{"formula": "Sn₃SiGe₂N₈", "sg": "Pm, #6", "xc": "PBEsol", "atomic volume [Å³/atom]": 13.9}
{"formula": "BaPbMoWO₈", "sg": "I4̄, #82", "xc": "PET-OMAD-S (machine-learned potential)", "atomic volume [Å³/atom]": 15.6}
{"formula": "Si", "sg": "P43212", "experimental value": "Si (Fd-3m): volume 20.02 Å³/atom (diffraction)", "xc": "r2SCAN", "atomic volume [Å³/atom]": 18.4}
{"formula": "In₅GaPAs₅", "sg": "Cm, #8", "xc": "WC", "atomic volume [Å³/atom]": 27.2}
{"formula": "HfZr", "sg": "P6̄m2, #187", "xc": "PBEsol", "atomic volume [Å³/atom]": 22.1}
{"formula": "SrHfO₃", "sg": "Imma, #74", "xc": "MACE-MPA-0 (machine-learned potential)", "atomic volume [Å³/atom]": 13.9}
{"formula": "K₂TaNbO₆", "sg": "P4/mmm, #123", "xc": "AM05", "atomic volume [Å³/atom]": 12.8}
{"formula": "ScCu₃In₂O₆", "sg": "C2/m, #12", "xc": "PBEsol", "atomic volume [Å³/atom]": 13.3}
{"formula": "orthorhombic PtSi", "sg": "Pnma", "experimental value": "volume 14.95 Å³/atom (diffraction)", "xc": "PET-MAD-S 1.6 (machine-learned potential)", "atomic volume [Å³/atom]": 15.2}
{"formula": "PtPdSi2", "sg": "Pmc21", "xc": "PBEsol", "atomic volume [Å³/atom]": 14.7}
{"formula": "AuSbTe2", "sg": "R3m", "xc": "PET-OMAD-S (machine-learned potential)", "atomic volume [Å³/atom]": 26.3}
{"formula": "In4TeSeS2", "sg": "Pm", "xc": "rev-vdW-DF2", "atomic volume [Å³/atom]": 30.1}
{"formula": "CoPdGe", "sg": "P4/nmm, #129", "xc": "PET-OMat-S (machine-learned potential)", "atomic volume [Å³/atom]": 13.9}
{"formula": "MgSc", "sg": "C2/m, #12", "xc": "MACE-MPA-0 (machine-learned potential)", "atomic volume [Å³/atom]": 23.8}
{"formula": "CuHfZr", "sg": "C2/m, #12", "xc": "SevenNet-l3i5 (machine-learned potential)", "remark": "doubtful: it relaxed to a cell whose proportions differ from the given one's by over 8%", "atomic volume [Å³/atom]": 19.3}
{"formula": "YScN₂", "sg": "P4/mmm, #123", "xc": "PBE", "atomic volume [Å³/atom]": 13.2}
{"formula": "SnSi₃GeC₃", "sg": "Cm, #8", "xc": "PBEsol", "atomic volume [Å³/atom]": 14.2}
{"formula": "Mg₂Cu", "sg": "Fddd, #70", "experimental value": "volume 18.22 Å³/atom (diffraction)", "xc": "r2SCAN", "atomic volume [Å³/atom]": 17.7}
{"formula": "CuNi3Zn4", "sg": "I4/mmm", "xc": "LDA", "atomic volume [Å³/atom]": 11.2}
{"formula": "ZrWN₂", "sg": "P6̄, #174", "xc": "MS2", "atomic volume [Å³/atom]": 11.6}
{"formula": "Cd₂Hg₂Zn₄P₄Br₃Cl", "sg": "Fmm2, #42", "xc": "PET-OMAD-S (machine-learned potential)", "atomic volume [Å³/atom]": 25.4}
{"formula": "HfSiO₄", "sg": "Fmmm, #69", "experimental value": "HfSiO4 (I41/amd): volume 10.73 Å³/atom (diffraction)", "xc": "PBEsol", "atomic volume [Å³/atom]": 23.5}
{"formula": "wurtzite AlP", "sg": "P63mc", "xc": "PBE", "atomic volume [Å³/atom]": 20.9}
{"formula": "Ti₃CN₂", "sg": "P3̄m1, #164", "xc": "PET-MAD-S 1.6 (machine-learned potential)", "atomic volume [Å³/atom]": 9.8}